Simulation summary

| Crystal | Space group | Case | Theory | Remark | Result | expt. |
|---|---|---|---|---|---|---|
| In4TeSeS2 | #6 | -0.75% (001) biaxial strain | MACE-MPA-0 (machine-learned potential) | doubtful: it relaxed to a cell whose proportions differ from the given one's by over 8% | average volume per atom 28 A^3/atom | - |
| TiSi2O6 | #21 | +1% (001) biaxial strain | PBE | - | calculated smallest direct gap 4.142 eV | - |
| Cd2WGeO6 | #146 | - | PET-OMat-S (machine-learned potential) | - | average volume per atom 14 A^3/atom | - |
| face-centered cubic Cu | - | - | SevenNet-0 (machine-learned potential) | - | average volume per atom 12 A^3/atom | volume = 11.81 Å³/atom (diffraction) |